Computed values

Formula & Space group & System & measured & Theory & Calculated band gap E$_{g}$ [eV] \\
\hline
L12 TiNi$_{3}$ & - & - & - & DFT (PBEsol) & 0.0 \\
Cu$_{2}$HgZrS$_{2}$Te$_{2}$ & C2 & -0.75% uniaxial strain along [001] & - & revPBE0 & 1.7 \\
Ti3IrPdIn3 & P-6 & - & - & HSE03 & 0.0 \\
PbCdS$_{2}$ & I$\bar{4}$2d & - & - & r2SCAN meta-GGA & 1.8 \\
LuNi$_{2}$ Laves phase & - & - & - & PBEsol+SOC & 0.0 \\
Pb$_{5}$CdSeTe$_{5}$ & P3m1 & - & - & DFT (PBEsol) & 0.5 \\
TiSn$_{3}$S$_{8}$ & R$\bar{3}$m & +2% biaxial strain in the (11-20) plane & - & mBJ & 1.2 \\
In$_{4}$Al$_{2}$P$_{5}$As & P3m1 & on the lattice of In4Ga2P5As & - & rMGGAC & 1.6 \\
Hf$_{5}$Ga$_{3}$ & P6$_{3}$/mcm & +1.6% biaxial strain in the (0001) plane, other dimensions held & - & optB88-vdW & 0.0 \\
Lu$_{4}$SbSe$_{3}$ & I4/mmm & - & - & HSEsol & 0.0 \\
Ga2TeSe & P-3m1 & - & GaTe0.5Se0.5 (alloy, monoclinic, C2/m): band gap 1.8 eV (nanostructure, photoluminescence) & r2SCAN+D3(BJ) & 0.6 \\
BaCF & C2/m & - & - & HSE03 & 4.3 \\
PbGeSi & P$\bar{3}$m1 & on the lattice of SnGeSi & - & HSE06 hybrid DFT & 0.0 \\
GeSi$_{5}$ & P$\bar{3}$m1 & +2% uniaxial strain along [0001], other dimensions held & - & GFN1-xTB (tight binding) & 0.5 \\
carbon dioxide-III & Cmce & - & - & rVV10 & 6.2 \\
Al7PAs2Sb4 & R3m & at 4 GPa & - & PBEsol+D3 & 0.5 \\